With r2SCAN, we obtain for CaMg4Ga2 (Cmmm) a density of 2.89 g/cm³, a formation energy with respect to competing phases of 12 meV per atom, a cohesive energy (E_coh) of 2.33 eV atom⁻¹ and a DOS at the Fermi level of 0.36 per eV per atom.
With r2SCAN, we obtain for the InLaS3(001) surface (Pnma) a γ_surf of 0.45 J/m^2.
Calculations on C2GaV5 (Immm) with r2SCAN yield an average volume per atom of 11.3 Å³/atom.
Calculations on the (311) face of Fe3Al (triiron aluminide) (Fm-3m) with r2SCAN yield a γ_surf of 2.21 J/m^2.
Calculations on O6SiSrTe (P312) with an estimate of Ce³⁺'s light (r2SCAN+U ΔSCF and a learned potential's force constants, scaled to measurement) yield an estimated Ce³⁺ 5d→4f emission energy of 3.60 eV.
Calculations on the O self-interstitial (O_i) in beta-BBO (BBO) with r2SCAN yield a binding energy (BE) of one additional O atom of -0.97 eV, a volume occupied by a single inserted O atom of 5.9 Å3 and a Δμ_tot of the cell upon incorporation of a single O atom of 0.00 Bohr magnetons.
Calculations on Li17Ag3Sn6 (P31m) with r2SCAN+rVV10 yield a shear modulus G of 23 GPa and a Young's modulus of 54 GPa.
Calculations on K2S7Sb4 (C2/c) with r2SCAN+rVV10 yield an E_f of -0.67 eV atom⁻¹.
Calculations on the (111) surface of La3MgO (Pm-3m) with r2SCAN+rVV10 yield a γ_surf of 1.10 J/m^2.
Calculations on the As24Cd11W(110) surface (C222) with r2SCAN+rVV10 yield a γ_surf of 0.52 J/m^2.
Calculations on InSiSe3 (P-31m) with HSE06+D3 yield a computed minimum direct band gap of 2.23 eV, a computed energy gap including spin-orbit interaction of 1.62 eV, a density of 5.34 g/cm³ and a formation energy with respect to competing phases of -58 meV per atom.
Calculations on the (001) face of Cs2TeO4 (cesium tellurate) (Pnma) with r2SCAN+rVV10 yield an E_vac − E_VBM of 5.82 eV.
Calculations on ordered Mg0.5Cd0.25Zn0.25O (I-42m) with a fit to the RPA's screening (on r2SCAN's bands) yield an inverse screening radius of 1.36 Å⁻¹.
With r2SCAN, we obtain for Pd9Ti2Tl (P4/mmm) an average volume per atom of 15.4 Å³/atom.
With r2SCAN, we obtain for the OS2Y2(10-2) surface (P2_1/c) a γ_surf of 0.79 J/m^2.
Calculations on D019 Ir3W (P6_3/mmc) with PBEsol yield a computed band gap of 0.00 eV.
With r2SCAN+rVV10, we obtain for GeHg2Te4 (I-42m) an average volume per atom of 34.0 Å³/atom.
With r2SCAN, we obtain for B6HoO18ScSr6 (R-3) an average volume per atom of 12.5 Å³/atom.
Calculations on IrO6Sc2 (P4_2/mnm) with r2SCAN yield a density of 5.98 g/cm³, a formation energy with respect to competing phases of 47 meV per atom and a cohesive energy (E_coh) of 6.00 eV atom⁻¹.
Calculations on the (111) surface of ZrAl2Ge (P4/mmm) with r2SCAN yield an E_vac − EF of 4.21 eV.
With r2SCAN+rVV10, we obtain for BaPtSn3 (Cmmm) a computed band gap of 0.00 eV.
With r2SCAN, we obtain for the AlFe3Si2(11-20) surface (P-3m1) (NSP calculation) an E_vac − EF of 4.81 eV.
Calculations on Al2Ca2Ge3 (C2/m) with r2SCAN yield an average volume per atom of 22.7 Å³/atom.
Calculations on the La4SnTe3(100) surface (I4/mmm) with the study of adsorption in HSE06 (starting from r2SCAN+rVV10's structures) yield a hybrid-DFT (HSE06) adsorption energy for *H of 0.16 eV.
With r2SCAN, we obtain for BSc5Se4 (I4/m) a shear modulus G of 58 GPa and a Young's modulus of 141 GPa.
Calculations on the ordered Ta0.25Nb0.75C(201) surface (Cmmm) (slab: large) with r2SCAN yield an Ead of H using r²SCAN of 0.04 eV, an Ead of Cl using r²SCAN of -1.47 eV and a hydrogen adsorption energy minus chlorine adsorption energy with the r2SCAN meta-GGA functional of 1.51 eV.
With r2SCAN, we obtain for CsIO3 (cesium iodate) (R3m) an E_f of -1.02 eV atom⁻¹. Measurements on CsIO3 (phase not stated) find a formation enthalpy of -526.3 kJ/mol (298 K).
Calculations on BiInS2 (R-3m) with r2SCAN yield a density of 6.13 g/cm³, a formation energy with respect to competing phases of 168 meV per atom, a cohesive energy (E_coh) of 3.04 eV atom⁻¹ and a DOS at the Fermi level of 0.00 per eV per atom.
With r2SCAN, against HSE06's band edges, we obtain for Ni at an interstitial site (Ni_i) in alumotantite (aluminum tantalate) a donor level below the CBM of 1.00 eV and a depth of the defect's deepest level from the nearer band edge of 1.38 eV.
Calculations on β-TaON (P21/c) with r2SCAN+rVV10 yield an average volume per atom of 10.6 Å³/atom. In experiments on it, the volume is 10.76 Å³/atom (diffraction).
Calculations on Li3ScO3 (P-31m) with r2SCAN yield a B0 of 107 GPa.
With HSE06 with spin-orbit coupling, we obtain for Pb2O3 (lead sesquioxide) (P2_1/c) an Eg,dir − Eg (HSE06+SOC) of 0.17 eV and a decrease in the HSE06 bandgap on including SOC of 0.02 eV.